First-principles data

compound & space group & system & theory & result & experiment \\
\hline
AgIn2LiS4 & I-4 & - & r2SCAN+rVV10 & volume per atom 23.4 A^3/atom & - \\
CaS2Tm & Fd-3m & (100)-oriented surface & DFT-r2SCAN & work function Φ 1.88 eV & - \\
caesium niobate & R-3 & temperature: 300 & DFT-HSE06 & lattice thermal conductivity along the most conductive direction at 300 K from the Boltzmann transport equation with HSE06 2.62 W/m-K; average isotopically pure lattice thermal conductivity at 300 K (BTE, HSE06) 1.96 W/m-K; HSE06-BTE ratio of four-phonon to total scattering for heat-conducting modes at T = 300 K 11.9 %; cutoff MFP giving half of the total lattice thermal conductivity at 300 K by the BTE with the HSE06 hybrid functional 4.2 nm; HSE06 lattice thermal conductivity in the a direction at 300 K from the phonon BTE 2.62 W/m-K; κL along b at 300 K (BTE, HSE06) 2.62 W/m-K & - \\
LuAgMgTe3 & P63mc & - & DFT-r2SCAN & ΔEf -1.00 eV atom⁻¹ & - \\
Hf3Se4 & P63/m & - & DFT-r2SCAN & volume per atom 24.3 A^3/atom & - \\
MoSi2-type PdZr2 & - & - & DFT-r2SCAN & crystal density 7.98 g/cm3; E_compound − E_competing phases -34 meV atom⁻¹; crystal binding energy relative to isolated atoms 5.64 eV atom⁻¹; DOS at EF 0.61 per eV per atom & PdZr2 (amorphous): density 7.97 g/cm³ (melt-spun metallic glass, nominal composition) \\
Li2WSiN4 & I-4 & (101) surface & DFT-r2SCAN & surface energy γ 1.51 J/m2 & - \\
As7Ge8HfSeTa7 & P4mm & - & DFT-r2SCAN & shear modulus G 100 GPa; E 245 GPa & - \\
Ba2Mg17 & R-3m & - & DFT-r2SCAN & crystal density 2.27 g/cm3; E_compound − E_competing phases -9 meV atom⁻¹; crystal binding energy relative to isolated atoms 1.82 eV atom⁻¹; DOS at EF 0.53 per eV per atom & - \\
LaNiO3 & R-3c & double counting: following, bands: r2scan, kelvin: 600, wavelength: 5000 & r2SCAN+DMFT at 600 K with no U on the anions & PM-phase bandgap Eg in the DMFT calculation of optical spectra 0.0 eV; DMFT-calculated reflectivity R at λ = 5000 nm 88 %; solar absorptance αs of a planar surface (DMFT) 65 % & LaNiO3 (R-3c): band gap 0 eV (a metal, no gap) \\
Ni9Sr & P-3 & - & a learned potential, on a structure that the potential relaxed and DFT didn't & MLIP-relaxed volume (no DFT relaxation) 14.92 A^3/atom; MLFF formation energy E_form of the MLFF-optimised structure without DFT re-optimisation 0.032 eV atom⁻¹; ΔE_MLIP vs. competing phases (MLIP-relaxed, not DFT-relaxed) 45 meV atom⁻¹ & - \\
FeGe7Mn8N16 & P-4 & double counting: fixed, bands: r2scan, kelvin: 600 & r2SCAN+DMFT at 600 K with a fixed double counting & resistivity change with the assumed scattering rate scaled by 0.1 34 %; DMFT-calculated S²/ρ in the PM phase at 600 K 0.0 μW/(cm K²); electronic contribution to the thermal conductivity of the paramagnetic phase at 600 K (DMFT) 0.4 W/m-K & - \\